Calculated properties

Crystal, Space group, System, Functional, Remark, Result, experiment
β-Si3N4, P63/m, "Nb substituting for Si, 4.17% Nb", r²SCAN, -, lattice parameter along the a axis 7.622 Å; c 2.934 Å; ⟨d⟩ from the doped site to its 4 NNs 1.977 Å; change in average atomic volume 1.816 %, -
Ga3TeSeS, -, "Cd substituting for Ga (next to 1 Ga and 3 Se) in a sheet, 1 in 18", r²SCAN, "doubtful: the k-mesh, or the interpolation on it, may be too coarse", lattice parameter along the a axis 3.763 Å; b lattice parameter 19.98 Å; distance between the outermost atomic planes 5.271 Å; ⟨d⟩ from the doped site to its 4 NNs 2.638 Å; relative change in area per atom -0.844 %, -
Al5P2As3, Imm2, -, r²SCAN, -, lattice parameter along the a axis 3.956 Å; b lattice parameter 19.79 Å; c 5.589 Å; density 3.201 g/cm³; mean nearest-neighbour distance 2.402 Å; average distance from Al to its 4 nearest neighbors 2.422 Å, -
CdHgZn6Te8, Cm, -, r²SCAN, -, lattice parameter along the a axis 30.02 Å; b lattice parameter 4.386 Å; c 7.587 Å, -
pentavanadium octasulfide, C2/m, "indium dopant on a vanadium site (site 3 of 3), 1 in every 10 substituted", r²SCAN, -, lattice parameter along the a axis 11.23 Å; b lattice parameter 6.999 Å; c 8.045 Å; ⟨d⟩ from the doped site to its 6 NNs 2.571 Å; change in average atomic volume 5.989 %, -
wolframite-type magnesium tungstate, -, -, r²SCAN, -, lattice parameter along the a axis 4.680 Å; b lattice parameter 5.683 Å; c 4.936 Å, "a = 4.689, b = 5.675, c = 4.929 Å (on the paper's own axes)"
FePt4, R-3m, -, r²SCAN, -, lattice parameter along the a axis 2.753 Å; c 33.82 Å; density 18.77 g/cm³; mean nearest-neighbour distance 2.672 Å; smallest interatomic separation 2.619 Å, -
Rh2InSn, I4/mmm, -, r²SCAN, -, lattice parameter along the a axis 4.376 Å; c 6.992 Å; density 10.90 g/cm³; mean nearest-neighbour distance 2.801 Å; smallest interatomic separation 2.801 Å, -
ZrAg4, -, "(110) film, about 14 Å thick ({210} on the underlying cubic axes)", PBEsol, -, lattice parameter along the a axis 4.080 Å; b lattice parameter 9.236 Å; mean nearest-neighbour distance 2.863 Å; distance between the outermost atomic planes 12.84 Å, -
K2InBiBr6, R3, -, r²SCAN, -, lattice parameter along the a axis 8.067 Å; c 20.81 Å, -
ScAgZn2, Fm-3m, "lanthanum dopant on a scandium site, 1 in every 8 substituted", r²SCAN, -, lattice parameter along the a axis 6.472 Å; ⟨d⟩ from the doped site to its 8 NNs 2.937 Å; change in average atomic volume 3.484 %, -
wurtzite gallium arsenide, P63mc, "chlorine dopant on an arsenic site, 1 in every 24 substituted", r²SCAN, -, lattice parameter along the a axis 4.017 Å; c 6.605 Å; ⟨d⟩ from the doped site to its 4 NNs 2.707 Å; change in average atomic volume 1.518 %, -
Ca2Mg3La, P4/mmm, -, r²SCAN, -, lattice parameter along the a axis 3.880 Å; c 12.55 Å, -
RhCo3Pt, R3m, -, r²SCAN, -, lattice parameter along the a axis 2.630 Å; c 31.62 Å; density 12.48 g/cm³; mean nearest-neighbour distance 2.520 Å; smallest interatomic separation 2.458 Å, -
FeIrCo4, Pmmm, -, PBEsol, not the ground state, lattice parameter along the a axis 2.554 Å; b lattice parameter 3.471 Å; c 7.558 Å, -
Fe5Pb, P2/m, -, PBEsol, -, lattice parameter along the a axis 4.117 Å; b lattice parameter 4.110 Å; c 5.001 Å; density 10.47 g/cm³; mean nearest-neighbour distance 2.481 Å; average distance from Pb to its 14 nearest neighbors 2.754 Å, -
MgCd2ZnTe4, C2, "iodine dopant on a tellurium site (site 1 of 5), 1 in every 16 substituted", r²SCAN, -, lattice parameter along the a axis 14.38 Å; b lattice parameter 6.462 Å; c 12.94 Å; ⟨d⟩ from the doped site to its 4 NNs 3.036 Å; change in average atomic volume 1.929 %, -
SrAg2GeSi, I4mm, "As substituting for Si, 1 in 5", r²SCAN, -, lattice parameter along the a axis 4.421 Å; c 10.75 Å; ⟨d⟩ from the doped site to its 5 NNs 2.718 Å; change in average atomic volume 1.050 %, -
Sn3GeSe4, P2/c, -, PBEsol, -, lattice parameter along the a axis 7.174 Å; b lattice parameter 8.275 Å; c 7.164 Å; density 6.168 g/cm³; mean nearest-neighbour distance 2.875 Å; lattice angle β of the conventional cell 109.5 deg, -
Ti4P3, I-43d, "selenium dopant on a phosphorus site, 1 in every 12 substituted", r²SCAN, -, lattice parameter along the a axis 7.438 Å; ⟨d⟩ from the doped site to its 8 NNs 2.653 Å; change in average atomic volume 1.054 %, -
GaAl3B4N8, Cm, "carbon dopant on a nitrogen site (site 3 of 8), 1 in every 16 substituted", r²SCAN, -, lattice parameter along the a axis 19.40 Å; b lattice parameter 2.822 Å; c 5.032 Å; ⟨d⟩ from the doped site to its 2 NNs 1.537 Å; change in average atomic volume 1.018 %, -
Zr2TiNbN4, P4mm, -, r²SCAN, -, lattice parameter along the a axis 3.162 Å; c 8.937 Å; density 7.048 g/cm³; mean nearest-neighbour distance 2.163 Å; smallest interatomic separation 2.086 Å, -
UBi2O6, P-3m1, "antimony dopant on a bismuth site, 1 in every 8 substituted", PBEsol, -, lattice parameter along the a axis 3.848 Å; c 9.613 Å; ⟨d⟩ from the doped site to its 7 NNs 2.435 Å; change in average atomic volume -0.299 %, -
tantalum pentoxide, Cmmm, "rhodium dopant on a tantalum site, 1 in every 12 substituted", r²SCAN, -, lattice parameter along the a axis 3.850 Å; b lattice parameter 12.96 Å; c 3.853 Å; ⟨d⟩ from the doped site to its 6 NNs 1.954 Å; change in average atomic volume -0.386 %, -